DFT results

formula; space group; case; functional; atomic volume [A^3/atom]; measured
HfCl4; P2/c; -; PBE+D3(BJ); 27.3; volume = 27.35 Å³/atom (diffraction)
In₂AlBN₄; P3m1, #156; superlattice, 2/2 stacking; vdW-DF-cx; 11.8; -
Mg₂ZnCdO₄; P4̄m2, #115; superlattice, 2/2 stacking; MACE-MPA-0 (machine-learned potential); 13.3; -
Lu₂Au₂SnGe; P3m1, #156; superlattice, 1/1 stacking; PET-OMAD-S (machine-learned potential); 20.8; -
MoWSe₂Te₂; P6̄m2, #187; superlattice, 1/1 stacking; PBE+D3(BJ); 21.9; -
Ag2InSn; P2/m; 1 + 1 superlattice; PET-OMat-S (machine-learned potential); 22.3; -
Ga₄PAsBi₂; Cm, #8; -; r²SCAN; 26.5; -
TaVNbCN2; Amm2; 1 + 1 superlattice; PET-MAD-S 1.6 (machine-learned potential); 10.9; -
Co₂NiCu; P2/m, #10; -; SevenNet-l3i5 (machine-learned potential); 11.2; -
Ga3As2Bi; I-4m2; -; PBE; 26.8; -
Cu2TlInSe2S2; C2; 1 + 1 superlattice; PET-OMat-S (machine-learned potential); 24.1; -
Ti2NbVCr2N6; P3m1; 1 + 1 superlattice; LDA; 8.9; -